First-principles data

rVV10 predicts that C6H5NO2 (No. 2) (pressurized to 2 GPa) (remark: doubtful: two programs disagree under rVV10) has a V/N of 8.5 A^3/atom. In experiments on C6H5NO2 (P-1) at ambient pressure, the volume is 9.83 Å³/atom (293 K, diffraction).
DFT (PBEsol) gives Zr3Se (No. 63) ([010] axis strained uniaxially by +1.5%) a V/N of 20.2 A^3/atom.
r2SCAN meta-GGA gives BaSb (No. 187) a V/N of 43.7 A^3/atom.
r2SCAN meta-GGA predicts that Y3GaO6 (Cmc21) (-1% biaxial strain in the (001) plane) has a V/N of 13.1 A^3/atom.
HSE03 gives CN (No. 58) a V/N of 6.1 A^3/atom.
PET-OMat-S (machine-learned potential) predicts that H4MnBi3NS6 (No. 146) has a V/N of 20.1 A^3/atom.
DFT (PBEsol) predicts that GeSi2O6 (No. 21) (under biaxial strain of +1.6% in the (001) plane) has a V/N of 15.0 A^3/atom.
PET-MAD-S 1.6 (machine-learned potential) predicts that ordered W0.5Mo0.5O3 (No. 160) (under biaxial strain of -1.5% in the (0001) plane) has a V/N of 13.9 A^3/atom.
r2SCAN meta-GGA predicts that tetragonal platinum monosulfide (under biaxial strain of +0.75% in the (001) plane) has a V/N of 18.8 A^3/atom. In experiments on unstrained PtS (P42/mmc), the volume is 18.36 Å³/atom (diffraction).
PET-MAD-S 1.6 (machine-learned potential) predicts that BiTe (Fm-3m) has a V/N of 33.7 A^3/atom. Experiment gives BiTe (Fm-3m) a volume of 33.85 Å³/atom (diffraction).
DFT (PBEsol) predicts that ZrNbMn2 (No. 141) (ferromagnetic (001) planes stacked antiferromagnetically) has a V/N of 14.6 A^3/atom.
r2SCAN+D3(BJ) gives Sr2TeCl2 (No. 166) a V/N of 33.6 A^3/atom.
MACE-MPA-0 (machine-learned potential) gives B2 IrAl (Pm-3m) (at 12 GPa) a V/N of 13.1 A^3/atom.
HSE06 hybrid DFT predicts that VNi3 (No. 194) (remark: doubtful: a missing or small moment may come from starting with too little spin, or none) has a V/N of 10.8 A^3/atom. In the lab, VNi3 (I4/mmm) shows a volume of 11.14 Å³/atom (diffraction).
PET-MAD-S 1.6 (machine-learned potential) predicts that dimolybdenum nitride (Mo2N) (No. 136) has a V/N of 12.3 A^3/atom. Measurements on Mo2N (I41/amd) find a volume of 11.76 Å³/atom (diffraction).
optB88-vdW predicts that InBAsSb (P4/mmm) has a V/N of 21.7 A^3/atom.
HSE06 hybrid DFT gives Mg5Zr3 (No. 139) (under biaxial strain of -4.5% in the (001) plane) a V/N of 20.9 A^3/atom.
HSE06 hybrid DFT predicts that MgZrTe2 (No. 194) (pressurized to 0.5 GPa) has a V/N of 24.7 A^3/atom.
SevenNet-l3i5 (machine-learned potential) gives Pb2HgS2Cl2 (C2/m) (+3% biaxial strain in the (001) plane) a V/N of 34.1 A^3/atom.
SOGGA predicts that Ag4TiGeS6 (Cm) (at 8 GPa) has a V/N of 16.9 A^3/atom.
r2SCAN meta-GGA gives ordered Cd2Mn3Te0.5S1.5Se3 (No. 6) (ferromagnetic configuration) a V/N of 26.5 A^3/atom.
WC gives C40 chromium disilicide (No. 180) (under biaxial strain of -0.75% in the (0001) plane) a V/N of 11.6 A^3/atom. In experiments on unstrained CrSi2 (P6422), the volume is 12.02 Å³/atom (diffraction).
HSE06 hybrid DFT gives cubic indium(III) nitride (pressurized to 15 GPa) a V/N of 14.2 A^3/atom. As measured, InN (P63mc) at ambient pressure has a volume of 15.39 Å³/atom (diffraction).
r2SCAN meta-GGA gives Sr2Ti2Sb2OF2 (No. 139) (under biaxial strain of +1% in the (001) plane) a V/N of 19.9 A^3/atom.